Simulation summary

crystal  symmetry  system  functional  remark  result  measured
Nb10Mo  C2/m  at 4 GPa  DFT-HSE06  -  calculated band-gap energy 0.00 eV  -
Pb$_{2}$Hf$_{7}$O$_{16}$  R$\bar{3}$, no. 148  under +5.4% shear between [1$\bar{1}$00] and [0001]  DFT-r2SCAN  doubtful  directionally averaged hole effective mass (harmonic mean) 1.073 m₀  -
ScV2B6  P6/mmm  -  DFT-HSE06  -  mean atomic volume 8.3 A^3/atom  -
In$_{5}$GaAlP$_{7}$  R3m, no. 160  -  DFT-HSE06  -  calculated band-gap energy 1.47 eV  -
PdNi2InSb  P3m1  +1% biaxial strain in the (0001) plane  DFT-r2SCAN  -  mean atomic volume 16.6 A^3/atom  -
ordered MoSe$_{1.5}$Te$_{0.5}$  P$\bar{1}$, no. 2  P$\bar{1}$ ordering, 41% unlike pairs  r2SCAN+D3(BJ)  -  formation energy per atom -0.56 eV atom⁻¹  -
Au$_{2}$AgSn$_{4}$  R$\bar{3}$m, no. 166  -  DFT-HSE06  -  mean atomic volume 24.1 A^3/atom  -
IrMn3Ag2  Pm  -3% biaxial strain in the (001) plane  DFT-PBEsol  -  net magnetic moment μ 0.55 μB per atom  -
Mg$_{3}$SnSi$_{2}$O$_{8}$  C2/m, no. 12  -  DFT-PBEsol  -  mean atomic volume 12.0 A^3/atom  -
U$_{2}$Ni$_{3}$Al  P6$_{3}$/mmc, no. 194  -  DFT-PBEsol  -  mean atomic volume 14.6 A^3/atom  -
SrGaBi2  P4/mmm  -  DFT-PBEsol  -  average DOS within approximately ±0.2 eV of the Fermi level 0.354 states/eV per atom; mean carrier speed at the Fermi energy 8.639 10⁵ m/s  -
Ga$_{3}$NAs$_{2}$  I$\bar{4}$m2, no. 119  +1.6% biaxial strain parallel to (001), zero out-of-plane strain  DFT-r2SCAN  -  ⟨d$_{NN}$⟩ 2.273 angstrom; shortest As nearest-neighbour distance 2.414 angstrom; longest As–X distance (X = first-shell neighbor) 2.417 angstrom  -
ordered Ga$_{0.25}$In$_{0.25}$Al$_{0.5}$N  C2/m, no. 12  -  DFT-PBEsol  -  G$_{VRH}$ 146.7 GPa; polycrystalline Young's modulus (Hill) 361.8 GPa; VRH Poisson's ratio 0.233; longitudinal wave speed c$_{L}$ in a polycrystal 8.168 km/s; aggregate shear-wave velocity V$_{S}$ 4.821 km/s  -
CrPt$_{4}$  P$\bar{1}$, no. 2  -  DFT-PBEsol  -  formation energy per atom -0.15 eV atom⁻¹  -
Co$_{5}$Ge  P$\bar{3}$m1, no. 164  pressurized to 5 GPa  PBEsol+DMFT  -  maximum PM-phase persistent d-shell moment 1.482 Bohr magnetons; max. instantaneous d moment 1.821 Bohr magnetons; m*/m$_{band}$ 3.507  -
CuSbF6  P3m1  -  DFT-PBEsol  -  average DOS within approximately ±0.4 eV of the Fermi level 0.250 states/eV per atom; spin polarization P close to the Fermi level -36.83 %; maximum site-projected spin moment 0.658 Bohr magnetons  -
TaNb$_{2}$MoCo$_{8}$  P3m1, no. 156  pressurized to 10 GPa  DFT-HSE06  doubtful  net magnetic moment μ 1.49 μB per atom  -
Hf$_{4}$Pt$_{2}$In$_{5}$  P2/m, no. 10  -  DFT-r2SCAN  -  mean atomic volume 21.0 A^3/atom  -
Ti8N  P42/mnm  -  DFT-HSE06  -  calculated band-gap energy 0.00 eV  -
C$_{16}$H$_{20}$S$_{2}$  P$\bar{1}$, no. 2  pressurized to 4 GPa  rVV10  without LO-TO splitting  ω$_{max}$(Γ) 3155 cm⁻¹  -
Sr2TaPt4Si3  P-4m2  -  PET-OMat-S (machine-learned potential)  -  mean atomic volume 19.2 A^3/atom  -
ordered Sc$_{0.5}$In$_{0.25}$Ga$_{0.25}$N  Ima2, no. 46  -  OFR2  -  calculated band-gap energy 1.85 eV  -
Y$_{2}$MnZrS$_{6}$  R3, no. 146  +1.6% biaxial strain parallel to (10$\bar{1}$0), zero out-of-plane strain  DFT-PBEsol  -  maximum site-projected spin moment 4.211 Bohr magnetons; E(ε) − E(0) 5.072 meV/atom; average of the two in-plane principal stresses (tension taken as positive) 2.350 GPa  -
SrCuO$_{6}$I  P$\bar{3}$1c, no. 163  -  DFT-r2SCAN  doubtful: the average over energy may be far from the value at the Fermi level itself, and can even change the other way  average DOS within approximately ±0.4 eV of the Fermi level 0.551 states/eV per atom  -
Mg$_{2}$AgGaTe$_{3}$Se  Cm, no. 8  Cm ordering, 50% unlike pairs  PET-OMat-S (machine-learned potential)  -  mean atomic volume 31.4 A^3/atom  -
PdPt5B2  Immm  -  DFT-PBEsol  -  average DOS within approximately ±0.2 eV of the Fermi level 0.523 states/eV per atom; G$_{VRH}$ 64.54 GPa; polycrystalline Young's modulus (Hill) 178.5 GPa; VRH Poisson's ratio 0.383; longitudinal wave speed c$_{L}$ in a polycrystal 4.438 km/s; aggregate shear-wave velocity V$_{S}$ 1.933 km/s  -
Pd$_{6}$AuCu$_{2}$Sn$_{3}$  Pmmm, no. 47  -  optB88-vdW  doubtful: it includes the strain energy of another functional's geometry  formation energy per atom -0.32 eV atom⁻¹  -
Sr$_{3}$Bi$_{2}$  R$\bar{3}$c, no. 167  -  DFT-PBEsol  -  m$_{e}$* 0.10 m₀  -
Ti$_{3}$CoNi$_{2}$Si$_{3}$  P3m1, no. 156  -  DFT-r2SCAN  -  mean atomic volume 14.4 A^3/atom  -
ordered Sc$_{0.25}$Al$_{0.75}$N  R3m, no. 160  -2.25% (11$\bar{2}$0) biaxial strain  AK13  doubtful  m$_{e}$* 1.71 m₀  -
C6H11AuCl2S3  P212121  +2% uniaxial strain along [001]  HSE06+D3  -  a-axis lattice constant 8.342 angstrom; cell parameter along the b axis 9.145 angstrom; c 15.37 angstrom; ρ 2.534 g/cc; ⟨d$_{NN}$⟩ 1.336 angstrom; shortest H nearest-neighbour distance 1.089 angstrom  C6H11AuCl2S3 (P212121): a = 8.439, b = 9.087, c = 14.96 Å (173 K, diffraction, on the paper's own axes)
Cd5HgSSe5  P3m1  -  DFT (LDA)  doubtful: the gap is so narrow that the bands may be crossed or inverted  calculated band-gap energy 0.12 eV  -